DFT results

At the r2SCAN+rVV10 level, Sr3Pt2Bi4 [C2/m] shows a volume of 29.3 A^3/atom. At the r2SCAN+rVV10 level, CsUOBr4 [C2/m] shows a volume of 31.9 A^3/atom. At the DFT-r2SCAN level, ErNi5Si3 [Pnma] shows a volume of 12.7 A^3/atom. At the r2SCAN+rVV10 level, BaPd2BiSb [P21/m] shows a volume of 25.0 A^3/atom. According to DFT-r2SCAN, La3Pd7Ga4 [C2/m] has a volume of 19.2 A^3/atom. At the r2SCAN+U level, MnPtPuO6 [C2/c] shows a volume of 11.8 A^3/atom. At the DFT-r2SCAN level, Pd2InBi [Pbcm] shows a volume of 21.3 A^3/atom. According to DFT-r2SCAN, MgNbCoIr [F-43m] has a volume of 14.9 A^3/atom. According to r2SCAN+rVV10, KTlIn2Cl8 [I-4] has a volume of 29.5 A^3/atom. In experiments on Sr2Sb (I4/mmm), the volume is 36.29 Å³/atom (diffraction). At the r2SCAN+rVV10 level, Sr2Sb [P4/nmm] shows a volume of 36.7 A^3/atom. At the DFT-r2SCAN level, Hf3Rh2Zn3 [P-62m] shows a volume of 17.5 A^3/atom. At the r2SCAN+U+rVV10 level, RbFe2Cl8 [C2/m] shows a volume of 28.9 A^3/atom. At the r2SCAN+rVV10 level, RbBiSn2Cl8 [P-1] shows a volume of 31.1 A^3/atom. At the DFT-r2SCAN level, Pa3SiN6 [Cmc2_1] shows a volume of 13.6 A^3/atom. According to DFT-r2SCAN, Cs2Rb(CO3)2 [C2/m] has a volume of 19.3 A^3/atom. At the DFT-r2SCAN level, Pa2S3 [Pnma] shows a volume of 21.6 A^3/atom. At the r2SCAN+rVV10 level, CsPa2Br8 [P-1] shows a volume of 39.8 A^3/atom. According to r2SCAN+rVV10, TaRuSe4 [Pmn2_1] has a volume of 21.5 A^3/atom. At the DFT-r2SCAN level, Pb4RhSb3O13 [R3m] shows a volume of 13.8 A^3/atom. At the DFT-r2SCAN level, RbK2AmV2O8 [P-3m1] shows a volume of 17.3 A^3/atom. According to r2SCAN+rVV10, KNaSnS3 [Cmcm] has a volume of 26.8 A^3/atom. At the DFT-r2SCAN level, Cs2KTlF6 [C2/m] shows a volume of 20.7 A^3/atom. At the DFT-r2SCAN level, Ca2GeAs2 [Cmc2_1] shows a volume of 24.3 A^3/atom. At the DFT-r2SCAN level, Zr2Au3Zn3 [R3m] shows a volume of 17.4 A^3/atom.